Computed values

compound & symmetry & functional & theoretical energy band gap [eV] & observed \\
\hline
CaIn$_{2}$Pt & Cmcm & DFT-r2SCAN & 0.00 & band gap = 0 eV (metallic, no gap) \\
Ga3AlP4 & P-43m & DD-r2SCANH with spin-orbit coupling & 2.40 & - \\
As$_{2}$MgMn$_{2}$ & P$\bar{3}$m1 & DFT-HSE06 & 1.60 & - \\
chalcopyrite CdP$_{2}$Sn & I$\bar{4}$2d & HSEsol & 1.20 & band gap = 1.17 eV \\
Bi$_{5}$S$_{7}$ & C2/m & r2SCAN+rVV10 & 0.00 & - \\
ClSY & Pmmn & r2SCAN+rVV10 & 3.25 & - \\
I$_{5}$In$_{3}$Sn & P2$_{1}$2$_{1}$2$_{1}$ & r2SCAN+rVV10 & 2.09 & - \\
AsBa$_{2}$CdP & Cmc2$_{1}$ & HSEsol & 1.10 & - \\
O$_{5}$UW & Pcca & DFT-HSE06 & 0.34 & - \\
langasite-type Ga$_{3}$O$_{14}$Si$_{2}$Sr$_{3}$Ta & - & G0W0 with spin-orbit coupling & 6.67 & - \\
AlCsS$_{2}$ & C2/c & r2SCAN+rVV10 & 4.13 & - \\
HfZrSeS5 & Pm & DFT-HSE06 & 1.65 & - \\